Simulation summary

According to HSEsol, a 2D form of AsSbSeTe2 has a theoretical energy band gap of 1.0 eV.

At the r2SCAN level, Sr2HfTiO6 [No. 87] (remark: doubtful) shows a direction-averaged hole mass m_h (harmonic mean) of 1.994 m₀.

At the bond-order (force field) level, wurtzite CdSe ([11-20]–[1-100] shear strain: +0.75%) shows an energy relative to the unstrained structure of 0.111 meV atom⁻¹ and a shearing stress (τ) of 0.136 GPa.

According to BLYP, rock-salt VN has a V/N of 9 Å^3/atom. In the lab, it shows a volume of 8.82 Å³/atom (293 K, diffraction).

At the PBE+U level, BaLu2MnF10 [I4/mmm] shows a net spin moment of 0.4 μ_B/atom.

According to SCAN, HfTi3O8 [Pm] (+2% biaxial strain in the (001) plane, other dimensions held) has a theoretical smallest valence-to-conduction band gap at the same k-point of 3.328 eV.

According to WC, gray tin (Sn) has a D(E) averaged from about 0.2 eV below to about 0.2 eV above E_F of 0.068 states/eV per atom, a shear modulus (VRH average) of 21.83 GPa, an isotropic Young's modulus in the Voigt–Reuss–Hill (VRH) scheme of 55.95 GPa, a C11 of 63.10 GPa, a C12 of 32.47 GPa and a C44 of 27.68 GPa. As measured, it has a C11 of 69 GPa (gray tin, 300 K), a C12 of 29.3 GPa (gray tin, 300 K) and a C44 of 36.2 GPa (inelastic neutron scattering). As measured, Sn (I41/amd) has a shear modulus of 18.4 GPa (cast). As measured, Sn (tetragonal, I41/amd) has a Young's modulus of 49.9 GPa.

According to PBEsol, GaAl3O6 [No. 146] (constrained to the ScAl3O6 lattice) has a theoretical energy band gap of 4.3 eV. Experiment gives GaAl3O6 (alloy, R-3c) a band gap of 7.88 eV (film, XPS energy-loss onset).

According to PBEsol+D3(BJ), CaPbO3 [I4/mcm] has a theoretical energy band gap of 0.2 eV.

At the PET-OMat-S (machine-learned potential) level, Pd3Cd3Sb2 [No. 6] shows an incompressibility of 74 GPa.

According to r2SCAN, a 2D form of ZrTe2 (+1% uniaxial strain along the shortest lattice vector) has a theoretical energy band gap of 0.0 eV.

At the WC level, RbInSe [No. 63] shows a V/N of 31 Å^3/atom.